DFT results

At the GGA-PBEsol level, HCdOCl [P6₃mc] (remark: doubtful: it includes the strain energy of another functional's geometry) shows a formation energy of -1.1 eV per atom. In the lab, it shows a formation enthalpy of -498 kJ/mol (powder, 298 K, observed value from the National Bureau of Standards thermochemical tables).